{"compound": "LiNa6P5O16", "space_group": "Cc, no. 9", "method": "r²SCAN+rVV10", "formation enthalpy [eV atom⁻¹]": -2.4}
{"compound": "Rb2LiCoF6", "space_group": "Fm-3m", "method": "r²SCAN+U", "formation enthalpy [eV atom⁻¹]": -2.8}
{"compound": "vulcanite (CuTe)", "space_group": "Pmmn", "method": "DFT-PBEsol", "formation enthalpy [eV atom⁻¹]": 0.0, "experimental value": "formation enthalpy = -23.5 kJ/mol (give or take 0.016, at 298 K, from the electromotive force of cells)"}
{"compound": "Li6BeO4", "space_group": "P42/nmc", "method": "DFT-r2SCAN", "formation enthalpy [eV atom⁻¹]": -2.1}
{"compound": "K2HgSnTe4 (potassium mercury tin telluride)", "space_group": "I-42m, no. 121", "method": "r²SCAN+rVV10", "formation enthalpy [eV atom⁻¹]": -0.7}
{"compound": "BaZrN2 (barium zirconium nitride)", "space_group": "P4/nmm, no. 129", "method": "DFT-r2SCAN", "formation enthalpy [eV atom⁻¹]": -1.5}
{"compound": "RbSb3O4Cl2", "space_group": "Amm2, no. 38", "method": "DFT-r2SCAN", "formation enthalpy [eV atom⁻¹]": -1.5}
{"compound": "PbNbSe2 (lead niobium selenide)", "space_group": "P-6m2, no. 187", "method": "DFT-r2SCAN", "formation enthalpy [eV atom⁻¹]": -0.8}
{"compound": "Rb-K-Mg-Sn compound Rb2K5MgSn", "space_group": "P-6m2, no. 187", "method": "DFT-r2SCAN", "formation enthalpy [eV atom⁻¹]": -0.1}
{"compound": "Rb3PdF5", "space_group": "P4/mbm", "method": "DFT-r2SCAN", "formation enthalpy [eV atom⁻¹]": -2.5}
{"compound": "Ti2ReC", "space_group": "P4/mmm", "method": "DFT-r2SCAN", "formation enthalpy [eV atom⁻¹]": -0.5}
{"compound": "Be2TiO4", "space_group": "P21212", "method": "DFT-r2SCAN", "formation enthalpy [eV atom⁻¹]": -3.0}
{"compound": "CsKHfCl6 (cesium potassium hafnium chloride)", "space_group": "P6_3mc, no. 186", "method": "DFT-r2SCAN", "formation enthalpy [eV atom⁻¹]": -2.3}
{"compound": "Cs2AuCdSb (cesium gold cadmium antimonide)", "space_group": "P6_3/mmc, no. 194", "method": "DFT-r2SCAN", "formation enthalpy [eV atom⁻¹]": -0.4}
{"compound": "LiPtSb (lithium platinum antimonide)", "space_group": "P4_2/mmc, no. 131", "method": "DFT-r2SCAN", "formation enthalpy [eV atom⁻¹]": -0.7}
{"compound": "Cs2CeCl6 (cesium cerium chloride)", "space_group": "P-3m1, no. 164", "method": "r²SCAN+rVV10", "formation enthalpy [eV atom⁻¹]": -2.4, "experimental value": "Cs2CeCl6 (phase not stated): formation enthalpy = -1974.1 kJ/mol (298 K)"}
{"compound": "RbGaF4 (rubidium gallium fluoride)", "space_group": "P4/mbm, no. 127", "method": "r²SCAN+rVV10", "formation enthalpy [eV atom⁻¹]": -3.1}
{"compound": "LiInSiTe4", "space_group": "I-4", "method": "r²SCAN+rVV10", "formation enthalpy [eV atom⁻¹]": -0.4}
{"compound": "Li4TiGeO6", "space_group": "Cm", "method": "DFT-r2SCAN", "formation enthalpy [eV atom⁻¹]": -2.5}
{"compound": "IrAl4Si (iridium aluminum silicide)", "space_group": "I4/mcm, no. 140", "method": "DFT-r2SCAN", "formation enthalpy [eV atom⁻¹]": -0.4}
{"compound": "Zn5I2O12", "space_group": "R-3, no. 148", "method": "DFT-r2SCAN", "formation enthalpy [eV atom⁻¹]": -1.0}
{"compound": "Ba3CaSb2 (barium calcium antimonide)", "space_group": "Immm, no. 71", "method": "r²SCAN+rVV10", "formation enthalpy [eV atom⁻¹]": -1.1}
{"compound": "LiPt2Pb3", "space_group": "R3m", "method": "DFT-r2SCAN", "formation enthalpy [eV atom⁻¹]": -0.3}
{"compound": "ScRe2", "space_group": "P63/mmc", "method": "r²SCAN+rVV10", "formation enthalpy [eV atom⁻¹]": -0.4}